Computed values

| Compound | Symmetry | System | Functional | Remark | Highest-frequency Γ mode without LO–TO splitting [cm-1] | experiment |
|---|---|---|---|---|---|---|
| PtTe2 | P-3m1 | - | r²SCAN | without LO-TO splitting | 168 | - |
| PbBr3 | C2/m | - | r2SCAN+rVV10 | without LO-TO splitting | 231 | - |
| S5 Sn1 Te1 Ti2 | P1 | - | rVV10 | without LO-TO splitting | 347 | - |
| VRh | Pmma | - | PBEsol | without LO-TO splitting | 257 | - |
| Ge1 Hg2 Te4 | I-4 | - | HSEsol | without LO-TO splitting | 244 | - |
| Ge6 Ta1 V2 | C222 | - | PBEsol | without LO-TO splitting | 281 | - |
| InGaAl2Sb4 | P3m1 | - | PET-MAD-S 1.6 (machine-learned potential) | without LO-TO splitting | 322 | - |
| S1 Ta1 | P6_3/mmc | - | HSE06 | without LO-TO splitting | 393 | - |
| Al6 Ga3 Hf2 Zr1 | Fmmm | (001)-plane biaxial strain: +1.6% | HSE06 | without LO-TO splitting | 312 | - |
| Hf1 Ir1 Mg1 Zn1 | F-43m | at the lattice parameters of MgTiIrZn | SevenNet-0 (machine-learned potential) | without LO-TO splitting | 281 | - |
| Lu3 Ni2 O6 | I4/mmm | - | r²SCAN | without LO-TO splitting | 659 | - |
| ordered ZnS0.25Se0.25Te0.5 | Cm | ε_[010] = -1.5%, uniaxial | Stillinger-Weber (force field) | without LO-TO splitting | 412 | - |
| Cd2ZnSe2Te | I-4m2 | - | PBEsol | without LO-TO splitting | 191 | - |
| Si3 Y2 | Imm2 | - | MACE-MPA-0 (machine-learned potential) | without LO-TO splitting | 439 | - |
| Pb4GeSn3 | P-43m | - | PBEsol | without LO-TO splitting | 168 | - |
| ordered Sr0.5Ba0.5CuAs | P-3m1 | - | HSE12 | without LO-TO splitting | 184 | - |
| Fe2 Pb1 Ti1 | Fm-3m | - | r²SCAN | without LO-TO splitting | 254 | - |
| ordered Mg0.2Zn0.8S | I-4m2 | - | r²SCAN | without LO-TO splitting | 411 | - |
| CdI2-type SiS2 | - | ε_[11-20] = +0.5%, uniaxial | r2SCAN+D3(BJ) | without LO-TO splitting | 576 | unstrained SiS2 (bulk chain structure of edge-sharing tetrahedra, Ibam): highest zone-centre phonon 630 cm⁻¹ (Raman) |
| ordered Sc0.5In0.25Al0.25N | R-3m | (0001)-plane biaxial strain: +1.5% | PBEsol | without LO-TO splitting | 653 | - |
| ordered MgSn0.5Ge0.5P2 | I-4 | - | PBEsol | without LO-TO splitting | 374 | - |
| Nb2 W3 Zr1 | P4/mmm | - | r²SCAN | without LO-TO splitting | 241 | - |
| Hf1 Mo5 | P4/mmm | - | PET-OMat-S (machine-learned potential) | without LO-TO splitting | 255 | - |
| Hf2 P1 Se2 | R-3m | - | HSE06+D3(BJ) | without LO-TO splitting | 397 | - |
| As2 Ga1 In2 P1 | Imm2 | - | PET-OMAD-S (machine-learned potential) | without LO-TO splitting | 317 | - |
| Al1 Si2 Y2 | Immm | (001)-plane biaxial strain: -1% | PET-OMAD-S (machine-learned potential) | without LO-TO splitting | 399 | - |
| ScPt2Zn | I4/mmm | -2.25% uniaxial strain along [100], other dimensions held | PBEsol | without LO-TO splitting | 283 | - |
| Na3Sr3AsSb2 | P-62m | on the lattice of Na3Ba3AsSb2 | r²SCAN | without LO-TO splitting | 176 | - |
| ordered Ba1.5Sr1.5OSe2 | C2 | - | PBEsol | without LO-TO splitting | 244 | - |
| Ba1 F6 Fe1 In1 | P3m1 | - | PBE0 | without LO-TO splitting | 514 | - |
| L12 NbRh3 | - | - | optPBE-vdW | without LO-TO splitting | 210 | - |
| Ba3 O1 S2 | P-3m1 | [1-100] axis strained by +2.4%, remaining dimensions unchanged | MACE-MPA-0 (machine-learned potential) | without LO-TO splitting | 293 | - |